DFT results

We ran DD-RSH-CAM on Ca₈Sb₆Sr in R-3 and found that its calculated largest gap near E_F is 1.720 eV and its calculated gap between the highest occupied and lowest unoccupied levels is 1.720 eV.
When a sheet of Nb2Mo3S7Se3 is calculated with HISS, the calculated largest gap near E_F is 1.314 eV and the calculated gap between the highest occupied and lowest unoccupied levels is 0.649 eV.
We ran HISS on Lu_Sr in O₄SrW in C2/c (substituted fraction x = 1/4) and found that its calculated largest gap near E_F is 4.014 eV, its calculated gap between the highest occupied and lowest unoccupied levels is 1.825 eV and its total spin moment m_s of the cell is 1 μB.
We ran HSE06 on Al_Cd in As₄BeCdSi₂ in I-4 (substituted fraction x = 1/4) and found that its calculated largest gap near E_F is 1.523 eV and its calculated gap between the highest occupied and lowest unoccupied levels is 0.000 eV.
When CdI₆Sn₂ in C2/m is calculated with HSE06+D3(BJ), the calculated largest gap near E_F is 2.185 eV and the calculated gap between the highest occupied and lowest unoccupied levels is 2.185 eV.
When a neutral Cd vacancy (site 7 of 8) in Cd8S6SeTe in R3m (48-atom cell) is calculated with HSE06, the calculated largest gap near E_F is 1.222 eV and the calculated gap between the highest occupied and lowest unoccupied levels is 0.000 eV.
When AgF₆FrGe in P312 is calculated with HSE06, the calculated largest gap near E_F is 4.911 eV and the calculated gap between the highest occupied and lowest unoccupied levels is 4.911 eV.
When Br_Zn (site 1 of 2) in beta-P₂Zn (substituted fraction x = 1/16) is calculated with BLYP, the calculated largest gap near E_F is 0.892 eV and the calculated gap between the highest occupied and lowest unoccupied levels is 0.000 eV. In experiments on undoped P2Zn (beta, monoclinic, P21/c), the band gap is 1.6 eV (exciton optical spectroscopy).
We ran PBE0-1/3 on a neutral S vacancy in Mo3InS3 in P63/m (28-atom cell) (remark: doubtful: the k-mesh, or the interpolation on it, may be too coarse) and found that its calculated largest gap near E_F is 1.163 eV and its calculated gap between the highest occupied and lowest unoccupied levels is 1.163 eV.
When Sb_Se (site 1 of 3) in ordered WS₀.₅Se₁.₅ in Pmm2 (substituted fraction x = 1/12) is calculated with revM11, the calculated largest gap near E_F is 1.559 eV and the calculated gap between the highest occupied and lowest unoccupied levels is 0.000 eV.
We ran HSE06 on Mo₂S₅TeW in P3m1 and found that its calculated largest gap near E_F is 0.316 eV and its calculated gap between the highest occupied and lowest unoccupied levels is 0.316 eV.
When fergusonite LaNbO₄ in C2/c is calculated with evGW0@r2SCAN (remark: doubtful: this method may have relaxed the cell to another structure than the given one), the calculated largest gap near E_F is 6.281 eV and the calculated gap between the highest occupied and lowest unoccupied levels is 6.281 eV. As measured, it has a band gap of 4.35 eV (monoclinic fergusonite, powder, UV-vis diffuse reflectance).
When Ta_V (site 2 of 2) in InO₈V₂Y in I-4m2 (substituted fraction x = 1/6) is calculated with HSE06, the calculated largest gap near E_F is 4.304 eV and the calculated gap between the highest occupied and lowest unoccupied levels is 4.304 eV.
We ran r2SCAN+D4 on cubic BaF₂ in Fm-3m and found that its calculated largest gap near E_F is 7.439 eV and its calculated gap between the highest occupied and lowest unoccupied levels is 7.439 eV. In the lab, it shows a band gap of 10.5 eV.
We ran HSE06 on Li_Th[0] in Li₂S₄ThTl₂ in C2/m (supercell size: 36 atoms) (remark: doubtful: the moment doesn't fit the electron count, so bands are partly filled on this k-mesh) and found that its calculated largest gap near E_F is 2.366 eV, its calculated gap between the highest occupied and lowest unoccupied levels is 0.000 eV, its total spin moment m_s of the cell is 0.503 μB and its maximum site-projected spin moment is 0.059 μB.
When Cu_Cd (site 3 of 3) in Cd₅MgS₆ in R3 (substituted fraction x = 1/20) is calculated with r2SCAN, the calculated largest gap near E_F is 1.574 eV and the calculated gap between the highest occupied and lowest unoccupied levels is 0.174 eV.
We ran PBEsol on Va_Be[0] in As₂BeK₄ in R-3m (supercell size: 49 atoms) and found that its calculated largest gap near E_F is 0.666 eV and its calculated gap between the highest occupied and lowest unoccupied levels is 0.304 eV.
When wurtzite MgTe is calculated with M08-HX, the calculated largest gap near E_F is 5.433 eV and the calculated gap between the highest occupied and lowest unoccupied levels is 5.433 eV. Measurements on it find a band gap of 3.49 eV (β, wurtzite, direct).
When Pb_Sc (site 1 of 2) in Sc₂Se₃ in C2/c (substituted fraction x = 1/12) is calculated with HSE06, the calculated largest gap near E_F is 1.468 eV and the calculated gap between the highest occupied and lowest unoccupied levels is 0.000 eV. As measured, undoped Sc2Se3 (Fddd) has a band gap of 2.13 eV.
When In2Al5P3As4 in R3m is calculated with SOGGA11, the calculated largest gap near E_F is 0.819 eV and the calculated gap between the highest occupied and lowest unoccupied levels is 0.819 eV.
We ran HSE06 on an ultrathin sheet of CrCu₂Se₄ and found that its calculated largest gap near E_F is 0.996 eV and its calculated gap between the highest occupied and lowest unoccupied levels is 0.996 eV.
When Znᵢ[0] in N₂SiZn in R3m (supercell size: 28 atoms) is calculated with PBEsol+D3(BJ), the calculated largest gap near E_F is 1.525 eV and the calculated gap between the highest occupied and lowest unoccupied levels is 1.525 eV.
We ran DD-r2SCANH on a neutral Sn-on-Se antisite (7-fold site) in Cs2SrSn2Se4 in C2/m (27-atom cell) and found that its calculated largest gap near E_F is 1.209 eV, its calculated gap between the highest occupied and lowest unoccupied levels is 1.209 eV, its total spin moment m_s of the cell is 2 μB and its maximum site-projected spin moment is 0.644 μB.
When Mg_V in O₆V₂Zn in C2 (substituted fraction x = 1/8) is calculated with HSE06 (remark: doubtful), the calculated largest gap near E_F is 1.452 eV. Experiment gives undoped O6V2Zn (C2/m) a band gap of 2.09 eV (powder, diffuse reflectance).
We ran optB86b-vdW on ordered In₀.₅Al₀.₅P₀.₂₅As₀.₇₅ in P-4m2 and found that its calculated largest gap near E_F is 0.830 eV and its calculated gap between the highest occupied and lowest unoccupied levels is 0.830 eV.
When IrK₃LiO₄ in C2/c is calculated with BEEF-vdW, the calculated largest gap near E_F is 0.479 eV and the calculated gap between the highest occupied and lowest unoccupied levels is 0.479 eV.
We ran GW (G0W0@r2SCAN) on Br substituting for O (4-fold site) in Ba4Ta2O9 in P63/m (1 in 18) and found that its calculated largest gap near E_F is 3.159 eV and its calculated gap between the highest occupied and lowest unoccupied levels is 2.093 eV.
When Lu_Sr (3-fold site) in AsBiSr₂Zn in P-1 (substituted fraction x = 1/12) is calculated with HSE06, the calculated largest gap near E_F is 0.398 eV and the calculated gap between the highest occupied and lowest unoccupied levels is 0.000 eV.
When Y_Mg in chalcopyrite As₂MgSi in I-42d (substituted fraction x = 1/16) is calculated with r2SCAN (remark: doubtful: the moment doesn't fit the electron count, so bands are partly filled on this k-mesh), the calculated largest gap near E_F is 1.488 eV and the calculated gap between the highest occupied and lowest unoccupied levels is 0.000 eV. Experiment gives undoped As2MgSi (I-42d) a band gap of 1.83 eV.
We ran HISS on Va_Cd[0] in CdO₆Sc₂Sn in R3 (supercell size: 40 atoms) and found that its calculated largest gap near E_F is 3.577 eV, its calculated gap between the highest occupied and lowest unoccupied levels is 0.132 eV, its total spin moment m_s of the cell is 2 μB and its maximum site-projected spin moment is 0.525 μB.
When S_F in CrF₄Sr in I4/mcm (substituted fraction x = 1/16) is calculated with TASK, the calculated largest gap near E_F is 1.240 eV and the calculated gap between the highest occupied and lowest unoccupied levels is 1.240 eV.
We ran PBEsol on vanadium at the Si position in tetragonal S₂Si in I-42d (substituted fraction x = 1/8) (remark: doubtful) and found that its calculated largest gap near E_F is 0.951 eV.